DFT results

Q: What does HSE03 give for ScCl3 [Pm-3m]?
A: The calculated minimum direct band gap is 4.420 eV.

Task: estimate the HSE06@PBE result for Be2CaAs2 [P-3m1].
Answer: calculated minimum direct band gap 2.283 eV

Task: estimate the GW (G0W0 from PBE) result for B1 rubidium iodide (at 2 GPa).
Answer: calculated minimum direct band gap 6.189 eV
When RbI (rocksalt, Fm-3m) at ambient pressure is measured, the band gap is 6.1 eV.

Task: estimate the HSE06@PBE result for rock salt NaCl [Fm-3m] (+1.6% uniaxial strain along [110]).
Answer: calculated minimum direct band gap 6.415 eV
Measurements on unstrained NaCl (Fm-3m) find a band gap of 8.5 eV.

Q: What does HSE06 hybrid DFT give for HfSiC2 [R3m] (-2.4% biaxial strain in the (0001) plane)?
A: The calculated minimum direct band gap is 1.989 eV.

Task: estimate the HSE06 hybrid DFT result for B4 magnesium monosulfide.
Answer: calculated minimum direct band gap 4.555 eV

Q: What does WC give for Cu2O [Pn-3m]?
A: The calculated minimum direct band gap is 0.543 eV.
Experiment gives it a band gap of 2.2 eV (cuprite).

Task: estimate the DFT (PBE) result for hexagonal Na3P [P63/mmc].
Answer: calculated minimum direct band gap 0.480 eV

Q: What does HSE06@PBE give for GaBPSb [P3m1] (-4.5% uniaxial strain along [0001])?
A: The calculated minimum direct band gap is 1.131 eV.

Task: estimate the DFT (PBEsol) result for WSrSe4 [I41/a].
Answer: calculated minimum direct band gap 0.632 eV

Task: estimate the GW (G0W0 from PBEsol) result for disodium selenide [Fm-3m] (on the lattice of Na2S).
Answer: calculated minimum direct band gap 4.002 eV

Task: estimate the HSE06@PBE result for CsCl-type caesium bromide [Pm-3m].
Answer: calculated minimum direct band gap 5.769 eV
When CsBr (Pm-3m) is measured, the band gap is 7.3 eV (CsCl type, mostly low-temperature values).

Q: What does DFT-LDA give for B2AsSb [P-4m2] (at 8 GPa)?
A: The calculated minimum direct band gap is 0.847 eV.

Task: estimate the MS2 result for CdHgSe2 [P-4m2] (remark: doubtful: the gap is so narrow that the bands may be crossed or inverted).
Answer: calculated minimum direct band gap 0.031 eV

Q: What does HSE06@PBE give for yttrium thiophosphate [I-4] (on the lattice of InPS4)?
A: The calculated minimum direct band gap is 3.601 eV.

Q: What does DFT-LDA give for lanthanum sulfofluoride [P4/nmm] (-1.5% biaxial strain in the (001) plane)?
A: The calculated minimum direct band gap is 1.175 eV.
When unstrained LaSF (P4/nmm) is measured, the band gap is 2.71 eV (powder, diffuse reflectance).